* rhombohedral Ga2Al2NP3 (11-20) surface in R3m, film thickness 7.3 Å: DFT-LDA theoretical smallest direct gap 1.594 eV
* tetragonal Ba2MgSi2O7, germanium substitutional on silicon, 1 out of 8: HSE lattice constant a 8.235 Å, lattice constant c 5.444 Å, mean distance from the doped site to its 4 nearest neighbours 1.753 Å, change in volume per atom 0.867 %
* monoclinic ordered Sn0.1875Ge0.8125 in Cm, aluminum substitutional on tin (site 3 of 3), 1 out of 6: GGA-PBEsol substitution energy 0.10 eV
* tetragonal BaIrPdIn2 in P4/nmm, neutral iridium interstitial, relative to the pure elements, supercell of 30 atoms: GGA-PBEsol formation energy 1.09 eV
* monoclinic Rb5H3Cl2 in C2/m, neutral rubidium vacancy (12-fold site), simulation box of 30 atoms: r²SCAN mean outward shift of the defect site's first shell of neighbours 0.177 Å, largest shift of a host atom 0.353 Å
* Ta3Nb5P8 in Cm, Bi substituting for P (site 4 of 8), 1 in 16: mBEEF (remark: doubtful: it includes the strain energy of another functional's geometry) substitution energy 3.84 eV
* triclinic Ni3B in P1, copper substitutional on nickel (next to 3 B and 10 Ni), 1 out of 24: AM05 (remark: doubtful: it includes the strain energy of another functional's geometry) substitution energy 0.40 eV
* tetragonal YbRu2Ge2 in I4/mmm, neutral ytterbium vacancy, relative to the pure elements, supercell of 25 atoms: PET-OMat-S (machine-learned potential) formation energy 3.96 eV
* β-Ga2O3, nickel substitutional on gallium (6-fold site), 25% Ni doping: HISS (remark: doubtful: the cells may differ in a second way, such as a distortion that only some of them made, so their differences needn't come from the stated change) theoretical widest gap near the Fermi level 2.451 eV, theoretical gap between filled and empty levels 2.451 eV [experimental value: undoped Ga2O3 (beta, monoclinic, C2/m): band gap = 4.6 eV (powder, 300 K, diffuse reflectance)]
* cubic Sr4Al6O12S in I-43m, germanium substitutional on aluminum, 1 out of 12: r2SCAN+D3(BJ) substitution energy 5.99 eV
* ScTa2Ru in Immm, (100) surface, 9.5 Å film: r²SCAN surface energy 2.64 J/m²
* tetragonal Ti2Nb5Mo in I4/mmm, tantalum substitutional on niobium (8-fold site), 10% Ta doping: r²SCAN lattice constant a 4.617 Å, lattice constant c 13.08 Å, mean distance from the doped site to its 8 nearest neighbours 2.800 Å, change in volume per atom 0.029 %
* orthorhombic MgBe5NiO8 in Immm: AK13 mean electronic relative permittivity 4.114, long-wavelength refractive index (mean over directions) 2.028
* cubic ScHfIrRh in F-43m, ruthenium substitutional on rhodium, 1 out of 8: r²SCAN density of states within about 0.4 eV of the Fermi level 0.582 states/eV per atom
* NaBH3 in P-1, neutral B vacancy, 60-atom cell, from the pure elements: GGA-PBEsol formation energy 2.46 eV
* Ga7N3As4 in R3, S substituting for N, 1 in 6: GGA-PBEsol substitution energy -0.02 eV
* monoclinic Co3Cu2 in Cm, zinc substitutional on copper (next to 10 Co and 2 Cu), 1 out of 12: GGA-PBEsol density of states within about 0.4 eV of the Fermi level 1.028 states/eV per atom, spin polarisation near the Fermi level -60.14 %, net spin moment of the cell 27.43 μB, largest spin moment on one atom 1.584 μB
* TaSn3S4Se4 in P2/m, neutral Se vacancy (next to 3 Sn), 24-atom cell: HSE06+D3(BJ) density of states within about 0.4 eV of the Fermi level 0.208 states/eV per atom
* hexagonal Mo2P3 in P-6m2, arsenic substitutional on phosphorus (6-fold site), 1 out of 21: MACE-MPA-0 (machine-learned potential) substitution energy 0.83 eV
* tetragonal La2YSb2 in P4/mbm, gallium substitutional on antimony, 1 out of 16: HSE substitution energy 1.33 eV
* monoclinic La8RuIrPt2 in P2/m: rev-vdW-DF2 density of states within about 0.4 eV of the Fermi level 0.982 states/eV per atom
* rhombohedral Mg4Pt3 (0001) surface in R-3m, film thickness 14.1 Å: r2SCAN+SOC surface energy 0.99 J/m²
* InGaZnO4 in R3m: vdW-DF3-opt2 theoretical widest gap near the Fermi level 1.216 eV, theoretical gap between filled and empty levels 1.216 eV [experimental value: InGaZnO4 (R-3m): band gap = 3.27 eV (powder, optical gap)]
* rhombohedral InSbTe2 (10-10) surface in R-3m, film thickness 5.1 Å: GGA-PBEsol theoretical band gap 0.00 eV